CdCl2-type NiCl2; PBE+D3(BJ); V/N: 19.5 Å3/atom [measured: volume = 20.31 Å³/atom (diffraction)]
Ti2C (Fd-3m); GFN1-xTB (tight binding); V/N: 12.7 Å3/atom